Computed values

orthorhombic MgFeGaO4 (Imma) | r²SCAN+U | average on-site force constant of Mg: 195 N/m | average on-site force constant of Fe: 267 N/m | average on-site force constant of Ga: 269 N/m | average on-site force constant of O: 214 N/m
PdPS (Pbcn), electrons | HSE06 + spin-orbit coupling | Seebeck coefficient at room temperature and a carrier concentration of 1e+18 cm⁻³: -609 μV K⁻¹ | Seebeck coefficient at room temperature and a carrier concentration of 1e+19 cm⁻³: -411 μV K⁻¹ | Seebeck coefficient at room temperature and a carrier concentration of 1e+20 cm⁻³: -218 μV K⁻¹ | Seebeck coefficient at room temperature and a carrier concentration of 1e+21 cm⁻³: -51 μV K⁻¹
monoclinic CaMn4O6 (P21) | r²SCAN+U and HSE06 (remark: signs depend on the cell's orientation) | piezoelectric stress coefficient e34: -0.11 C m⁻² | piezoelectric stress coefficient e36: -0.13 C m⁻²
NiSeO2 (P1), at 300 K | r²SCAN+U | lattice thermal conductivity along the a axis: 3.4 W/m·K | lattice contribution to the b-axis thermal conductivity: 2.5 W/m·K | LTC along the c-axis: 4.1 W/m·K
tetragonal Sm2Pd2Cd (P4/mbm) | DFT (r2SCAN) | temperature coefficient of resistance (TCR) at room temperature: 0.34 % per K | 77 K resistivity: 9.0 μΩ·cm | 8 nm wire resistivity at room temperature along the best of three axes: 50 μΩ·cm | current-weighted average electron MFP ⟨ℓ⟩ at room temperature: 4.6 nm | Drude relaxation time at room temperature: 8.1 fs | carrier thermal conductivity at room temperature according to the Wiedemann–Franz law: 17 W/m·K
hexagonal Ti3AlC2 (P63/mmc), holes | r²SCAN + spin-orbit coupling (remark: The undoped crystal's own electrons and holes change the coefficient by 10 μV/K or more up to 10²¹ per cm³ at 300 K, up to 10²¹ at 600 K and up to 10²¹ at 900 K, and the second set's often at heavier doping and lower temperature too. Those values hang on the overlap, and on giving electrons and holes the same relaxation time. r2SCAN can close a real gap. HSE06 gives these bands no gap) | Seebeck coefficient at room temperature and a carrier concentration of 1e+18 cm⁻³: 12 μV K⁻¹ | Seebeck coefficient at room temperature and a carrier concentration of 1e+19 cm⁻³: 12 μV K⁻¹ | Seebeck coefficient at room temperature and a carrier concentration of 1e+20 cm⁻³: 12 μV K⁻¹ | Seebeck coefficient at room temperature and a carrier concentration of 1e+21 cm⁻³: 13 μV K⁻¹
rock-salt NbN | DFT (r2SCAN) (remark: has imaginary modes) | lowest phonon frequency ω_min (imaginary shown as negative): -329 cm^-1 | maximum phonon wavenumber: 574 cm^-1
kalicinite (KHCO3), negative charge carriers (e⁻) | HSE06 + spin-orbit coupling | Seebeck coefficient at 900 K and a carrier concentration of 1e+18 cm⁻³: -618 μV K⁻¹ | Seebeck coefficient at 900 K and a carrier concentration of 1e+19 cm⁻³: -420 μV K⁻¹ | Seebeck coefficient at 900 K and a carrier concentration of 1e+20 cm⁻³: -228 μV K⁻¹ | Seebeck coefficient at 900 K and a carrier concentration of 1e+21 cm⁻³: -89 μV K⁻¹
K3CeY2Se6 (C2/m), at 300 K | r²SCAN+rVV10 | lattice thermal conductivity along the a axis: 4.6 W/m·K | lattice contribution to the b-axis thermal conductivity: 4.0 W/m·K | LTC along the c-axis: 2.3 W/m·K
rhombohedral AgCoS2 (R-3m) | DFT (r2SCAN) | rms atomic displacement of silver per Cartesian direction at 298 K: 0.157 Å | rms atomic displacement of cobalt per Cartesian direction at 298 K: 0.069 Å | rms atomic displacement of sulfur per Cartesian direction at 298 K: 0.077 Å
Sc2Te3 (Fddd) | r²SCAN + spin-orbit coupling (remark: The undoped crystal's own electrons and holes change the coefficient by 10 μV/K or more up to 10¹⁹ per cm³ at 300 K, up to 10²⁰ at 600 K and up to 10²⁰ at 900 K, and the second set's often at heavier doping and lower temperature too. Those values, of which some even have their sign reversed, hang on the overlap, and on giving electrons and holes the same relaxation time. r2SCAN can close a real gap. HSE06 gives these bands a gap of 0.26 eV) | undoped conductivity σ divided by scattering time τ at room temperature: 2.6 ×10¹⁸ per Ω m s | undoped conductivity σ divided by scattering time τ at 600 K: 5.8 ×10¹⁸ per Ω m s | undoped conductivity σ divided by scattering time τ at 900 K: 9.5 ×10¹⁸ per Ω m s
α-VO(TeO3) (P21/c) | r²SCAN+U and HSE06 | highest infrared-active longitudinal optical mode frequency: 872 cm^-1
orthorhombic Mn3V2O8 | r²SCAN+U | volume: 11.9 Å^3/atom; vs measured: volume = 11.99 Å³/atom (diffraction)
rhombohedral LiLa2FeO6 (R-3) | r²SCAN+U (remark: without LO-TO splitting) | highest phonon wavenumber at q = 0 (without LO–TO splitting): 676 cm^-1
BaCu2Si2O7 (Pnma), O 1s core level, reference: IrO2, in space group 136 | DFT (r2SCAN) | BE relative to the VBM: 529.52 eV | XPS binding energy shift: -0.48 eV | initial-state contribution to the core-level shift: -2.57 eV | final-state contribution to the core-level shift: 2.09 eV
monoclinic Mg(BF4)2 (C2/m), holes | HSE06 + spin-orbit coupling (remark: The holes are so heavy that they may hop rather than move in bands, which the calculation assumes) | Seebeck coefficient at room temperature and a carrier concentration of 1e+18 cm⁻³: 794 μV K⁻¹ | Seebeck coefficient at room temperature and a carrier concentration of 1e+19 cm⁻³: 596 μV K⁻¹ | Seebeck coefficient at room temperature and a carrier concentration of 1e+20 cm⁻³: 398 μV K⁻¹ | Seebeck coefficient at room temperature and a carrier concentration of 1e+21 cm⁻³: 198 μV K⁻¹
orthorhombic MgPd3O6 (Cmmm) | DFT (r2SCAN) | volume: 11.0 Å^3/atom
rhombohedral GaSiTe (R-3m), at 300 K | r²SCAN+rVV10 | median MFP of heat-carrying phonons: 150 nm | median group velocity v_g of the heat carriers: 2.1 km s⁻¹ | thermal-conductivity-weighted median phonon lifetime: 80 ps
rhombohedral CaMgSc4S8 (R3m) | DFT (r2SCAN) | wavenumber ν̃ of the most intense IR line: 214 cm^-1 | intensity of the strongest IR band: 2643 km/mol | sum of infrared (IR) band intensities: 8869 km/mol | highest infrared-active longitudinal optical mode frequency: 412 cm^-1
hexagonal YbMgSn (P-62m) | r²SCAN + spin-orbit coupling (remark: The undoped crystal's own electrons and holes change the coefficient by 10 μV/K or more up to 10²¹ per cm³ at 300 K, up to 10²¹ at 600 K and up to 10²¹ at 900 K, and the second set's often at heavier doping and lower temperature too. Those values, of which some even have their sign reversed, hang on the overlap, and on giving electrons and holes the same relaxation time. r2SCAN can close a real gap; The holes are so heavy that they may hop rather than move in bands, which the calculation assumes) | σ_aa/τ at zero doping and T = 300 K: 19 ×10¹⁸ per Ω m s | σ_aa/τ at zero doping and T = 600 K: 49 ×10¹⁸ per Ω m s | σ_aa/τ at zero doping and T = 900 K: 75 ×10¹⁸ per Ω m s | relaxation-time-normalized electrical conductivity of the undoped crystal parallel to the c axis at room temperature: 35 ×10¹⁸ per Ω m s | relaxation-time-normalized electrical conductivity of the undoped crystal parallel to the c axis at 600 K: 100 ×10¹⁸ per Ω m s | relaxation-time-normalized electrical conductivity of the undoped crystal parallel to the c axis at 900 K: 150 ×10¹⁸ per Ω m s
cubic Ni3Cu (Pm-3m), at 300 K | DFT (r2SCAN) (remark: metallic, and in good metals electrons carry most of the heat; the lattice part leaves out scattering by electrons, so may be too high) | electronic thermal conductivity at room temperature from the Wiedemann–Franz law (PBEsol): 320 W/m·K | κ_lat: 24 W/m·K | isotopically pure κ_ph: 27 W/m·K | phonon thermal conductivity κ_ph in grains of size 100 nm: 19 W/m·K | phonon thermal diffusivity: 6.8 mm²/s | heat capacity at constant volume (C_v): 3.56 MJ/(m³ K) | C_v-weighted anharmonic phonon linewidth as % of frequency: 0.82
K2Na(CO3)(HCO3)·2H2O (Pnma) | r²SCAN+rVV10 | rms atomic displacement of potassium per Cartesian direction at 298 K: 0.145 Å | rms atomic displacement of sodium per Cartesian direction at 298 K: 0.149 Å | rms atomic displacement of hydrogen per Cartesian direction at 298 K: 0.184 Å | rms atomic displacement of carbon per Cartesian direction at 298 K: 0.123 Å | rms atomic displacement of oxygen per Cartesian direction at 298 K: 0.158 Å
B2 MgAg (Pm-3m) | DFT (r2SCAN) | plasma frequency ω_p: 8.6 eV | v_F,rms: 1.38 ×10⁶ m/s | logarithmic average phonon frequency ω_log: 13 meV | α²F(ω)/ω-weighted RMS phonon energy: 18 meV | electron-phonon coupling constant λ times mean square phonon energy: 77 meV² | phonon energy at which the cumulative electron-phonon coupling λ(ω) reaches half its total: 10 meV
orthorhombic Li5CrCl8 (Cmmm) | r²SCAN+U and HSE06 | static relative permittivity: 8.2